First-principles data

PBE+U gives a two-dimensional crystal of VSSe (-1% biaxial strain in its plane) a magnetic moment of 0.33 μB per atom.
SCAN predicts that In$_{2}$Os$_{2}$O$_{7}$ (space group Fd$\bar{3}$m, cubic) has a magnetic moment of 0.36 μB per atom.
AM05 predicts that CaCu5-type LaCo$_{5}$ (space group P6/mmm, hexagonal) has a magnetic moment of 1.12 μB per atom. When it is measured, the saturation moment per atom is 1.22 μB.
PBE+U predicts that Ca4GdGa2As6 (space group Pbam) has a magnetic moment of 0.54 μB per atom.
DFT (PBE) predicts that Co$_{2}$GaSn (space group P4/mmm, tetragonal) (at 9 GPa) has a magnetic moment of 0.33 μB per atom.
DFT (PBEsol) gives cubic double perovskite Ba$_{2}$ZnReO$_{6}$ a magnetic moment of 0.09 μB per atom. When it is measured, the saturation moment per atom is 0.024 μB (powder, 2 K, SQUID magnetometry).
r2SCAN meta-GGA predicts that RbAgFeO$_{2}$ (space group Cccm, orthorhombic) has a magnetic moment of 0.00 μB per atom.
r2SCAN meta-GGA gives CrTiCN (space group Pmmm, orthorhombic) a magnetic moment of 0.00 μB per atom.